Computed values

At the HSE06 level, Cd2SnPbPSb3 (P1) shows an E<sub>f</sub> of -0.04 eV/atom.
According to r2SCAN+SOC, Mg<sub>4</sub>Pd<sub>6</sub>SbAs (C2/m) (remark: doubtful: it includes the strain energy of another functional's geometry) has an E<sub>f</sub> of -0.61 eV/atom.
According to r2SCAN, Ba3Sc2ZrSO8 (C2/m) has an average distance d<sub>avg</sub> from O to the 2 nearest atoms of 2.106 Å and an average distance d<sub>avg</sub> from S to the 2 nearest atoms of 2.569 Å.
According to PBEsol, HfTiNi3W (R3m) has a density of states within about 0.4 eV of the Fermi energy of 1.167 states/eV per atom, a Hill shear modulus of 78.49 GPa, an isotropic Young's modulus in the Voigt–Reuss–Hill (VRH) scheme of 208.5 GPa, a maximum zone-centre phonon frequency ω<sub>max</sub> of the modelled cell of 343.3 cm^-1, an alloy formation enthalpy from the F-43m parent compounds HfTiNi<sub>4</sub> and HfTiW<sub>4</sub> of 103.8 meV/atom and a Poisson's ratio (Voigt–Reuss–Hill average) of 0.328.
According to r2SCAN, HfZrCSb (P6<sub>3</sub>mc) has an atomic volume of 17.7 Å³/atom.
According to LDA, MoTaC<sub>2</sub> (P3m1) has a density of states within about 0.2 eV of the Fermi energy of 0.442 states/eV per atom.
At the r2SCAN level, HfAsSb (P4/nmm) shows an E<sub>f</sub> of -0.49 eV/atom.
According to PBEsol, layered LiRhO2 (R-3m) has a computed VBM–CBM gap of 1.35 eV.
At the LDA level, MgPt<sub>2</sub>Ga (P4/mmm) shows a computed VBM–CBM gap of 0.00 eV.
At the PET-OMat-S (machine-learned potential) level, ilmenite LiNbO<sub>3</sub> ((0001)-plane biaxial strain: +1%) shows a total energy per atom referenced to zero strain of 1.984 meV/atom and a direction-averaged in-plane stress σ<sub>ip</sub> (positive for tension) of 2.738 GPa.
According to r2SCAN, KIrO<sub>2</sub> (P6<sub>3</sub>/mmc) (remark: without LO-TO splitting) has a highest Γ-point phonon frequency of 533 cm^-1.
At the optB88-vdW level, InAuNiSn (P3m1) (ε<sub>biax</sub> = +1.5% in the (11-20) plane, all other strains zero) (remark: doubtful) shows a total energy per atom referenced to zero strain of 5.399 meV/atom.
According to r2SCAN+SOC, Cu3In2 (P-3m1) has an atomic volume of 16.6 Å³/atom.
At the LDA level, Heusler FeCo<sub>2</sub>Ge (uniaxial [110] strain of -1.2%) shows a density of states within about 0.2 eV of the Fermi energy of 1.088 states/eV per atom, an average v<sub>F</sub> of 2.476 10⁵ m/s, a spin polarization near the Fermi level of -52.90 %, a largest atomic spin magnetic moment of 2.519 μ_B, a total energy per atom referenced to zero strain of -3.995 meV/atom and an axial stress under uniaxial loading (tensile positive) of 6.541 GPa.
According to HSE06, LiBa<sub>2</sub>AgP<sub>2</sub> (P-6m2) has a computed E<sub>g</sub>^dir of 1.368 eV.
At the PET-OMat-S (machine-learned potential) level, TaWV<sub>4</sub> (Cmmm) shows a Hill shear modulus of 23.02 GPa, an isotropic Young's modulus in the Voigt–Reuss–Hill (VRH) scheme of 66.33 GPa, a Poisson's ratio (Voigt–Reuss–Hill average) of 0.441, a v<sub>L</sub> (polycrystal) of 4.506 km s⁻¹, a polycrystalline shear wave velocity of 1.465 km s⁻¹ and an elastic-constant Debye temperature T<sub>D</sub> of 202.8 K.
According to r2SCAN+SOC, Sr<sub>2</sub>Ga<sub>3</sub>Al (Cm) has an E<sub>f</sub> of -0.50 eV/atom.
According to HSEsol, Ga<sub>3</sub>NP<sub>2</sub> (Imm2) (in the unit cell of Al<sub>3</sub>NP<sub>2</sub>) has a computed E<sub>g</sub>^dir of 1.218 eV.
According to HSE06, Er<sub>3</sub>InO (Pm-3m) (in the unit cell of Sc<sub>3</sub>InO) has a net spin moment of 1.84 Bohr magnetons per atom.
At the DSH level, CsK<sub>2</sub>Cu<sub>3</sub>As<sub>2</sub> (R-3m) shows a computed VBM–CBM gap of 2.53 eV.
At the r2SCAN level, MoSiGe (P3<sub>2</sub>12) ((0001)-plane biaxial strain: +1.5%) shows an atomic volume of 14.4 Å³/atom.
At the PBEsol level, cubic KBH<sub>4</sub> (F-43m) shows an atomic volume of 11.7 Å³/atom. Experimentally, KBH4 (P42/nmc) has a volume of 12.01 Å³/atom (diffraction).
At the HSE06+BSE level, Mg<sub>2</sub>SSe (I-42d) shows a refractive index at λ = 589 nm from the Bethe–Salpeter equation of 2.330.
At the CAM-B3LYP level, rock-salt CaO (Fm-3m) (at 12 GPa) shows an atomic volume of 12.8 Å³/atom. In experiments on CaO (Fm-3m) at ambient pressure, the volume is 13.92 Å³/atom (300 K, diffraction).